| compound | symmetry | observed | method | result |
|---|---|---|---|---|
| InN2Sc | R-3m | - | DFT (PBEsol) | stiffness matrix element C13 102.0 GPa; stiffness matrix element C33 359.8 GPa; stiffness matrix element C44 85.15 GPa; Hill-averaged Poisson ratio 0.264; longitudinal sound velocity v_l (polycrystalline) 7.213 km/s; transverse elastic wave velocity in the polycrystal 4.085 km/s |
| matlockite-type BaBrF | P4/nmm | C13 = 34.3 GPa (sound velocities), C33 = 55.4 GPa (sound velocities), C44 = 20.9 GPa (sound velocities) | DFT (PBEsol) | stiffness matrix element C13 34.68 GPa; stiffness matrix element C33 55.06 GPa; stiffness matrix element C44 19.83 GPa; Hill-averaged Poisson ratio 0.308; longitudinal sound velocity v_l (polycrystalline) 3.588 km/s; transverse elastic wave velocity in the polycrystal 1.889 km/s |
| tr3-CaSi2 | - | - | DFT (PBEsol) | stiffness matrix element C13 25.51 GPa; stiffness matrix element C33 136.2 GPa; stiffness matrix element C44 46.08 GPa; Hill-averaged Poisson ratio 0.205; longitudinal sound velocity v_l (polycrystalline) 7.296 km/s; transverse elastic wave velocity in the polycrystal 4.445 km/s |
| Al2As2InSb | I-4m2 | - | DFT (PBE) | stiffness matrix element C13 40.20 GPa; stiffness matrix element C33 82.77 GPa; stiffness matrix element C44 39.57 GPa; Hill-averaged Poisson ratio 0.261; calculated Vickers hardness (empirical relation) 4.681 GPa; longitudinal sound velocity v_l (polycrystalline) 4.655 km/s |